Task: estimate the vdW-DF-C09 result for Y$_{2}$ZnNi$_{3}$ (R-3m, no. 166).
Answer: volume 15.4 Å³/atom

Q: What does DFT-PBEsol give for MgCdZn$_{2}$ (I-4m2, no. 119)?
A: The volume is 17.4 Å³/atom.

Task: estimate the r²SCAN+rVV10 result for Sn$_{2}$O$_{3}$ (R-3, no. 148).
Answer: volume 16.8 Å³/atom

Task: estimate the DFT-PBEsol result for SnGe4Si (Cm).
Answer: volume 24.1 Å³/atom

Task: estimate the PET-OMAD-S (machine-learned potential) result for GaTaO4 (I41md).
Answer: volume 10.9 Å³/atom

Q: What does PBEsol+U give for CeIr (P6$_{3}$/mmc, no. 194)?
A: The volume is 22.4 Å³/atom.

Task: estimate the DFT-PBEsol result for MgHgTe$_{2}$ (P-4m2, no. 115).
Answer: volume 34.0 Å³/atom

Q: What does DFT-HSE06 give for CsK2BiF6 (R3)?
A: The volume is 22.5 Å³/atom.

Task: estimate the r²SCAN+rVV10 result for ScNbMoGa (P4mm) (+1% biaxial strain in the (110) plane).
Answer: volume 17.7 Å³/atom

Q: What does DFT-PBEsol give for K$_{2}$TeCl$_{4}$ (I4/mmm, no. 139)?
A: The volume is 30.6 Å³/atom.

Q: What does PET-OMat-S (machine-learned potential) give for Ti$_{2}$TaMoC$_{4}$ (P2/m, no. 10)?
A: The volume is 10.5 Å³/atom.

Q: What does DFT-HSE06 give for β-ZrSi (Cmcm, no. 63)?
A: The volume is 17.4 Å³/atom.
As measured, ZrSi (Cmcm) has a volume of 17.49 Å³/atom (diffraction).

Q: What does DFT (LDA) give for AuCu$_{2}$In (P4/mmm, no. 123)?
A: The volume is 14.5 Å³/atom.

Q: What does PET-OMat-S (machine-learned potential) give for Li$_{2}$Ni$_{3}$Si (R-3m, no. 166)?
A: The volume is 12.4 Å³/atom.

Task: estimate the DFT-PBEsol result for Pr$_{2}$Zr$_{2}$O$_{5}$S$_{2}$ (I4/mmm, no. 139).
Answer: volume 17.0 Å³/atom

Q: What does MACE-MPA-0 (machine-learned potential) give for Hf$_{2}$NiAl$_{3}$ (R-3m, no. 166)?
A: The volume is 16.4 Å³/atom.

Q: What does PET-OMat-S (machine-learned potential) give for Cu$_{2}$PS$_{4}$ (I-42m, no. 121)?
A: The volume is 19.6 Å³/atom.

Q: What does DFT-r2SCAN give for Ta$_{2}$CrIr (P4/mmm, no. 123) ((001) in-plane biaxial strain of -2.4%)?
A: The volume is 15.1 Å³/atom.

Task: estimate the PET-OMat-S (machine-learned potential) result for BaAu$_{3}$ (R-3m, no. 166).
Answer: volume 27.0 Å³/atom

Q: What does DFT-PBEsol give for NbAs$_{2}$ (C2/m, no. 12) ((100) in-plane biaxial strain of -1.5%)?
A: The volume is 17.3 Å³/atom.
When unstrained NbAs2 (C2/m) is measured, the volume is 18.01 Å³/atom (295 K, diffraction).

Q: What does DFT (LDA) give for beta-cristobalite SiO$_{2}$ (I-42d, no. 122)?
A: The volume is 14.7 Å³/atom.
Experimentally, SiO2 (P3121) has a volume of 12.58 Å³/atom (diffraction).

Q: What does SG4 give for AsBr3Sr3 (Pm-3m, No. 221)?
A: The volume is 34.0 Å³/atom.

Task: estimate the DFT-PBEsol result for CaMnF$_{6}$ (R-3, no. 148) ((0001) in-plane biaxial strain of +0.5%).
Answer: volume 14.8 Å³/atom

Q: What does HISS give for NiSnGe (F-43m, no. 216)?
A: The volume is 17.3 Å³/atom.

Q: What does BEEF-vdW give for Pd$_{2}$CuSn$_{4}$ (R-3m, no. 166)?
A: The volume is 22.2 Å³/atom.

Task: estimate the WC result for Hf$_{3}$NbC$_{2}$N$_{2}$ (P4mm, no. 99).
Answer: volume 11.7 Å³/atom

Task: estimate the MACE-MPA-0 (machine-learned potential) result for BaTiAs2O8 (C2/m).
Answer: volume 15.7 Å³/atom

Task: estimate the DFT-r2SCAN result for Cd$_{2}$HgZnSe$_{3}$S (Pmm2, no. 25) ((001) in-plane biaxial strain of +1.2%).
Answer: volume 26.6 Å³/atom

Task: estimate the DFT-HSE06 result for Al$_{2}$Ga$_{2}$TiO$_{8}$ (C2/m, no. 12).
Answer: volume 10.7 Å³/atom

Q: What does DFT-r2SCAN give for Cs$_{2}$TeI$_{6}$ (Fm-3m, no. 225)?
A: The volume is 46.8 Å³/atom.

Task: estimate the optPBE-vdW result for Cs$_{2}$PdH$_{4}$ (P4$_{2}$/mnm, no. 136).
Answer: volume 24.6 Å³/atom

Task: estimate the rVV10 result for SnCdSeTe (P4mm, no. 99).
Answer: volume 29.5 Å³/atom